- Ta$_{2}$HfNbC$_{2}$ (P$\bar{1}$, no. 2): vdW-DF2 calculated E$_{gap}$ 0.0 eV
- SnBiO2Cl (I4mm): DD-r2SCANH calculated E$_{gap}$ 2.8 eV
- trigonal ordered LiBa0.5Sr0.5P (P-3m1): WC calculated E$_{gap}$ 1.0 eV
- In$_{3}$GaP$_{4}$ (R3m, no. 160): HISS calculated E$_{gap}$ 1.7 eV; vs observed: In0.75Ga0.25P (P63mc): band gap 1.6 eV (nanostructure, 10 K, photoluminescence assigned to band-to-band emission)
- ZnHgSi$_{2}$O$_{6}$ (R3, no. 146): HSE12+SOC calculated E$_{gap}$ 4.3 eV
- HfTeSe (C2/m, no. 12), -1.5% biaxial strain parallel to (100): rVV10 calculated E$_{gap}$ 0.0 eV
- AuAgCu (I4mm, no. 107): HSE06 calculated E$_{gap}$ 0.0 eV
- TaBS (R$\bar{3}$m, no. 166): vdW-DF2 calculated E$_{gap}$ 0.0 eV
- BaSr$_{2}$Tl$_{4}$O$_{9}$ (R32, no. 155): revM06 calculated E$_{gap}$ 2.8 eV
- Pb3SrO4 (Pm-3m): PBEsol calculated E$_{gap}$ 0.0 eV
- ZrSi$_{2}$CGe$_{2}$ (Imm2, no. 44), -1.5% biaxial strain parallel to (100): v2-sregTM calculated E$_{gap}$ 0.0 eV
- ZrTiBSe (P$\bar{6}$m2, no. 187), in the ZrTiCSe lattice: HISS calculated E$_{gap}$ 0.0 eV
- Pb5SeTe4 (C2/m), +3% biaxial strain in the (010) plane: HSE06 calculated E$_{gap}$ 0.9 eV
- ScPtAgIn (F$\bar{4}$3m, no. 216): r2SCAN calculated E$_{gap}$ 0.0 eV
- ferrous selenide (P6$_{3}$/mmc, no. 194): AM05+SOC calculated E$_{gap}$ 0.0 eV
- Al$_{2}$GaN$_{3}$ (P$\bar{3}$m1, no. 164): LDA calculated E$_{gap}$ 2.9 eV; vs observed: Al2GaN3 (alloy, P63mc): band gap 4.87 eV (film, optical transmittance and reflectance)